First-principles data

## LiMnOF2 in C2/c
PBE+U results
cell volume per atom: 11.3 Å³/atom

## AuCoPb$_4$ in I422, no. 97
PBE results
density: 12.21 g/cc
average nearest-neighbour interatomic distance: 2.990 Å
cell length a: 7.160 Å
c-axis lattice parameter: 5.755 Å
mean Co-site bond distance (CN = 10): 3.012 Å

## Al3Se2S, sheet
PBE results
remark: doubtful
reciprocal of the direction-averaged inverse hole effective mass: 2.950 m_0

## Zr2Ni in I4/mcm
PET-OMat-S (machine-learned potential) results
cell volume per atom: 18.5 Å³/atom
expt.: volume 18.47 Å³/atom (diffraction)

## B2 AlNi in Pm$\bar{3}$m, no. 221
LAK results
cell volume per atom: 12.0 Å³/atom
expt.: volume 11.96 Å³/atom (diffraction)

## AlSb in F$\bar{4}$3m, no. 216, with the lattice vectors of GaSb
PET-OMat-S (machine-learned potential) results
polycrystalline longitudinal elastic wave velocity v$_l$: 4.633 km s⁻¹
polycrystalline transverse sound velocity: 2.617 km s⁻¹
θ$_D$ from elastic constants: 278.9 K
expt.: unstrained AlSb (F-43m): longitudinal speed of sound 4.91 km/s, transverse speed of sound 2.84 km/s, Debye temperature 292 K

## rock-salt NaCl in Fm-3m
PET-OMAD-S (machine-learned potential) results
cell volume per atom: 22.1 Å³/atom
expt.: volume 21.99 Å³/atom (293 K, diffraction)

## MnO$_4$W in Cmmm, no. 65, ↑↓↑↓ spin stacking of (110) planes
PBEsol results
density of states N(E) averaged over approximately E$_F$ ± 0.4 eV: 0.331 states/eV per atom
largest single-site spin moment (m$_{max}$): 3.626 μB
ΔE vs. FM start: -50.74 meV per Mn atom
expt.: MnO4W (P2/c): ordered moment 4.42 μB (for Mn)

## YSc5N6 in P-3m1, -1.2% biaxial strain in the (0001) plane
PBE results
calculated energy gap: 0.00 eV

## Se$_4$SnTi, 2D form
PBE results
work function: 5.69 eV

## ordered Cd$_{0.5}$Zn$_{0.5}$S in P3m1, no. 156, P3m1-ordered, unlike-pair fraction 38%
r2SCAN results
E − E(P3m1 order, 25% unlike pairs): 0.122 meV atom⁻¹

## C14 Mn$_2$Zr, nonmagnetic calculation
vdW-DF-cx results
calculated energy gap: 0.00 eV

## SrTiO3 in R3m
r2SCANh results
calculated energy gap: 3.31 eV
expt.: SrTiO3 (cubic perovskite): band gap 3.25 eV (indirect)

## BiEr$_4$Ni$_2$Sm in I4/mcm, no. 140
PBE results
cell length a: 7.675 Å
c-axis lattice parameter: 13.43 Å

## BaHfO$_6$PbZr in I$\bar{4}$, no. 82
LDA results
calculated minimum direct energy gap: 3.322 eV

## In$_6$LaLi in P4/mmm, no. 123, +3% strain applied along the [110] axis
PBEsol results
remark: doubtful: the k-mesh, or the interpolation on it, may be too coarse
cell volume per atom: 24.4 Å³/atom

## BaO$_6$PbZr$_2$ in Pmm2, no. 25, +1% strain applied along the [001] axis
PBEsol results
m$_e$*: 0.61 m_0

## CoF$_5$Na$_2$ in C2/c, no. 15
PBE+U results
cell length a: 11.54 Å
cell parameter along the b axis: 5.501 Å
c-axis lattice parameter: 7.526 Å
lattice parameter β (conventional cell): 113.6 degrees

## ScPb2NbO6 in Amm2
PBEsol results
calculated energy gap: 2.66 eV
expt.: ScPb2NbO6 (alloy, Pm-3m): band gap 3.2 eV (optical absorption edge)

## lithium formate monohydrate (LiCH$_3$O$_3$), (001) biaxial strain, ε$_∥$ = -1.5%, ε$_⊥$ = 0
PBE+D3(BJ) results
wavenumber of the lowest-lying optical phonon at the Brillouin zone centre (negative if imaginary): 49.34 cm-1

## O$_6$Sb$_2$W in Aea2, no. 41, -3% equibiaxial strain in (001)
LDA results
remark: doubtful
total energy per atom referenced to zero strain: 16.99 meV atom⁻¹

## VReS2Se2 in P3m1, on the lattice of MoReS2Se2
PBE+D3(BJ) results
total magnetic moment per atom: 0.11 Bohr magnetons per atom

## AlAs$_3$Sb$_2$ in I$\bar{4}$m2, no. 119
PBEsol results
remark: without LO-TO splitting
highest optical phonon frequency at Γ: 339 cm-1

## Co$_{25}$Y$_4$Zr in Cmmm, no. 65
PBE results
total magnetic moment per atom: 1.17 Bohr magnetons per atom

## rhombohedral perovskite Br$_3$CsGe, (0001) biaxial strain, ε$_∥$ = +2%, ε$_⊥$ = 0
PBE results
calculated minimum direct energy gap: 1.672 eV

## InN$_4$ScY$_2$ in Cmme, no. 67
PBE results
formation energy from the elements: -1.22 eV per atom

## InSnTe$_2$ in P4/mmm, no. 123
r2SCAN results
cell volume per atom: 31.3 Å³/atom

## Ba$_2$F$_{12}$GePb in C2/m, no. 12
LDA results
remark: doubtful: it includes the strain energy of another functional's geometry
formation energy from the elements: -3.11 eV per atom

## TiPdSi2 in P4/mmm
PBEsol results
remark: without LO-TO splitting
highest optical phonon frequency at Γ: 354 cm-1

## WB2 in P6/mmm, on the lattice of MgB2
PBEsol results
average nearest-neighbour interatomic distance: 2.009 Å
mean W-site bond distance (CN = 12): 2.486 Å

## Y3Sc4N7 in R-3m, R-3m order with 43% unlike pairs
PBEsol results
θ$_D$ from elastic constants: 741.4 K

## CuO$_4$Y$_2$ in I4/mmm, no. 139
PBEsol results
cell length a: 3.825 Å
c-axis lattice parameter: 11.55 Å
density: 5.998 g/cc
average nearest-neighbour interatomic distance: 2.092 Å
expt.: a = 3.86, c = 11.72 Å (powder, X-ray diffraction)